MgTe (space group F-43m) by PBEsol+D3(BJ) → volume 32.4 Å³ per atom; vs experimental value: MgTe (P63mc): volume = 33.00 Å³/atom (diffraction)
KP3 (space group I4/mcm) by r²SCAN (remark: without LO-TO splitting) → highest zone-center phonon 817 cm⁻¹